Simulation summary

Formula	Symmetry	Case	lab value	Functional	Remark	Result
V4GaGeC2	P-6m2	(11-20) surface, 5.9 Å film	-	PET-MAD-S 1.6 (machine-learned potential)	-	surface energy σ 2.62 J/m²
GeSi$_{5}$C$_{2}$	P3m1	(11-20) facet, 5.0 Å film	-	r2SCAN	-	vacuum work function 5.27 eV
Ti$_{3}$Cu$_{4}$In	P4/mmm	neutral missing indium atom, 32-atom cell	-	r2SCAN	-	density of electronic states g(E) within roughly 0.4 eV on either side of the Fermi level 0.718 states/eV per atom; DOS spin polarization near E$_{F}$ 13.85 %; total magnetization of the cell 9.544 Bohr magnetons; largest on-site spin moment 1.001 Bohr magnetons
SrIn$_{2}$N$_{2}$	P6$_{3}$/mmc	(11-20) facet, 7.0 Å film	-	r2SCAN	-	electron affinity (EA) 2.79 eV
chalcopyrite ZnGeAs2	I-42d	-	band gap = 1.15 eV	HSE06	-	calculated largest energy gap near the Fermi level 1.032 eV; calculated energy separation between the highest filled and lowest empty states 1.032 eV
Ba$_{4}$SrZn$_{5}$	P4/mmm	(101) facet, 11.6 Å film	-	PBEsol	-	surface energy σ 0.68 J/m²
Rb2NbF2Br4	C2/m	-	-	r2SCAN	-	minimum interatomic distance 1.915 angstrom
Y$_{3}$PdAg$_{2}$	P4/mmm	-	-	optB86b-vdW	doubtful: it includes the strain energy of another functional's geometry	ΔE$_{f}$ -0.54 eV per atom
Nb$_{8}$NiPt$_{3}$	I4mm	-	-	MACE-MPA-0 (machine-learned potential)	-	Hill-averaged shear modulus G$_{H}$ 70.34 GPa; Hill Young's modulus E$_{H}$ 189.3 GPa; maximum zone-centre vibrational frequency of the computational cell 216.8 1/cm; mixing energy relative to Nb$_{2}$Pt and Nb$_{2}$Ni in the P4/nmm structure -7.933 meV per atom; ν (Hill average) 0.345; speed of sound (longitudinal, polycrystalline) 5.119 km s⁻¹
CsLiMoO4	P63	-	-	HSE06	-	electron effective mass 5.90 m₀
Ga6AlN3P4	R3m	neutral N vacancy (site 2 of 3), 56-atom cell, from the pure elements	-	SCAN+rVV10	doubtful: it includes the strain energy of another functional's geometry	ΔE$_{f}$ 2.85 eV
Ru3Pd4	C2/m	-	-	PBEsol	-	compression modulus 255 GPa
Ta$_{4}$VCrC$_{4}$	R-3m	neutral hydrogen interstitial defect, 40-atom cell	-	PBEsol+DMFT	-	largest persistent d-electron local moment in the paramagnet 1.454 Bohr magnetons; largest instantaneous d-electron local moment 2.297 Bohr magnetons
perovskite RbCuF$_{3}$	I4/mcm	(100) facet, 8.8 Å film	-	HSE06	-	vacuum work function 6.17 eV
CoPd$_{2}$Cu$_{3}$Sn$_{2}$	Pmmm	-	-	PBEsol	-	atomic volume 14.1 Å³/atom
Ba$_{3}$Sc$_{2}$TaO$_{9}$	P-3m1	neutral missing barium atom (site 2 of 2), 30-atom cell	-	HSE06	-	density of electronic states g(E) within roughly 0.4 eV on either side of the Fermi level 0.525 states/eV per atom
8H-SiC	-	substitutional palladium impurity at the silicon site (site 1 of 4), 12.5% Pd	-	PBEsol	-	calculated energy separation between the highest filled and lowest empty states 0.000 eV
Si4C3Ge	Pmc21	(110) surface, 8.6 Å film	-	PBEsol+D3(BJ)	-	ionization potential (IP) 5.26 eV
Sr$_{2}$TaRuO$_{6}$	Fm-3m	substitutional bismuth impurity at the tantalum site, 1 in 4	-	r2SCAN-L	-	density of electronic states g(E) within roughly 0.4 eV on either side of the Fermi level 0.261 states/eV per atom; DOS spin polarization near E$_{F}$ -71.70 %; total magnetization of the cell 5.973 Bohr magnetons; largest on-site spin moment 1.268 Bohr magnetons
BaYPd$_{2}$Ga$_{2}$	P-3m1	(11-20) facet, 9.0 Å film	-	HSE06	-	vacuum work function 3.12 eV
Li$_{3}$Al$_{2}$GaO$_{6}$	Cm	-	-	r2SCAN+D3(BJ)	doubtful	hole effective mass (harmonic mean over directions) 1.548 m₀
Nb7ReRh8	Fmmm	close pair	-	r2SCAN	-	shortest Re···Re pair distance d$_{min}$ 2.587 angstrom
La$_{4}$RuAu	C2/c	-	-	PET-OMAD-S (machine-learned potential)	-	Hill-averaged shear modulus G$_{H}$ 9.98 GPa; Hill Young's modulus E$_{H}$ 27.66 GPa; ν (Hill average) 0.385; speed of sound (longitudinal, polycrystalline) 2.523 km s⁻¹; shear sound speed (polycrystalline) 1.090 km s⁻¹; elastic-constant Debye temperature T$_{D}$ 120.6 K
PbHfO$_{3}$	P2$_{1}$/m	-	PbHfO3 (perovskite, Pbam): band gap = 3.4 eV (optical measurement)	HSE06	-	calculated smallest valence-to-conduction band gap at the same k-point 3.919 eV